{"compound": "Sn₂SSe", "space_group": "#25", "system": "-1% uniaxial strain along [010]", "method": "DFT-PBE", "remark": "without LO-TO splitting", "highest phonon wavenumber at q = 0 (without LO–TO splitting) [cm-1]": 118}
{"compound": "LaSnPt₂", "space_group": "#123", "method": "DFT-PBE", "remark": "without LO-TO splitting", "highest phonon wavenumber at q = 0 (without LO–TO splitting) [cm-1]": 135}
{"compound": "TiSi", "space_group": "#65", "system": "+3% biaxial strain in the (001) plane, other dimensions held", "method": "PET-OMAD-S (machine-learned potential)", "remark": "without LO-TO splitting", "highest phonon wavenumber at q = 0 (without LO–TO splitting) [cm-1]": 337}
{"compound": "Ga₂SbBr", "space_group": "#8", "method": "PBE+D3(BJ)", "remark": "without LO-TO splitting", "highest phonon wavenumber at q = 0 (without LO–TO splitting) [cm-1]": 233}
{"compound": "AlN", "system": "+3% biaxial strain in the (0001) plane", "measured": "AlN (F-43m): highest zone-centre phonon = 646 cm⁻¹ (film, infrared spectroscopic ellipsometry)", "method": "r²SCAN+D4", "remark": "without LO-TO splitting", "highest phonon wavenumber at q = 0 (without LO–TO splitting) [cm-1]": 725}
{"compound": "zinc-blende InP", "space_group": "F-43m", "measured": "highest zone-centre phonon = 308.2 cm⁻¹ (zincblende, 4.2 K, quoted from earlier work)", "method": "DFT-r2SCAN", "remark": "without LO-TO splitting", "highest phonon wavenumber at q = 0 (without LO–TO splitting) [cm-1]": 295}
{"compound": "B20 CoSi", "space_group": "P213", "system": "+2% uniaxial strain along [001], other dimensions held", "measured": "unstrained CoSi (B20 cubic, P213): highest zone-centre phonon = 423.4 cm⁻¹ (single crystal, 40 K, inelastic neutron scattering)", "method": "MACE-MPA-0 (machine-learned potential)", "remark": "without LO-TO splitting", "highest phonon wavenumber at q = 0 (without LO–TO splitting) [cm-1]": 401}
{"compound": "Mg₂Lu", "space_group": "#194", "method": "MACE-MPA-0 (machine-learned potential)", "remark": "without LO-TO splitting", "highest phonon wavenumber at q = 0 (without LO–TO splitting) [cm-1]": 214}
{"compound": "WSSe", "space_group": "P-3m1", "system": "+2.4% uniaxial strain along [1-100]", "measured": "WSSe (P3m1): highest zone-centre phonon = 422 cm⁻¹ (film, 1 layer, 10 K, Raman)", "method": "PET-MAD-S 1.6+D3(BJ) (machine-learned potential)", "remark": "without LO-TO splitting", "highest phonon wavenumber at q = 0 (without LO–TO splitting) [cm-1]": 413}
{"compound": "BN", "system": "nanosheet, -1% biaxial strain in its plane", "method": "DFT-r2SCAN", "remark": "without LO-TO splitting", "highest phonon wavenumber at q = 0 (without LO–TO splitting) [cm-1]": 1419}
{"compound": "CdZnSSe", "space_group": "#156", "system": "-2.4% uniaxial strain along [0001], other dimensions held", "method": "DFT (LDA)", "remark": "without LO-TO splitting", "highest phonon wavenumber at q = 0 (without LO–TO splitting) [cm-1]": 298}
{"compound": "PbGe", "space_group": "F-43m", "method": "DFT-PBEsol", "remark": "without LO-TO splitting", "highest phonon wavenumber at q = 0 (without LO–TO splitting) [cm-1]": 173}
{"compound": "LiSrLaZr₃O₉", "space_group": "#156", "method": "SevenNet-0 (machine-learned potential)", "remark": "without LO-TO splitting", "highest phonon wavenumber at q = 0 (without LO–TO splitting) [cm-1]": 836}
{"compound": "ZnO", "measured": "highest zone-centre phonon = 551.7 cm⁻¹ (single crystal, 10 K, inelastic neutron scattering)", "method": "BLYP+D3(BJ)", "remark": "without LO-TO splitting", "highest phonon wavenumber at q = 0 (without LO–TO splitting) [cm-1]": 555}
{"compound": "YSc₂InN₄", "space_group": "#10", "method": "r²SCAN+D3(BJ)", "remark": "without LO-TO splitting", "highest phonon wavenumber at q = 0 (without LO–TO splitting) [cm-1]": 636}
{"compound": "2H-CuInO2", "space_group": "P63/mmc", "system": "-3% biaxial strain in the (0001) plane", "measured": "unstrained CuInO2 (3-layer polytype, R-3m): highest zone-centre phonon = 678 cm⁻¹ (powder, Raman)", "method": "PBE+D3(BJ)", "remark": "without LO-TO splitting", "highest phonon wavenumber at q = 0 (without LO–TO splitting) [cm-1]": 704}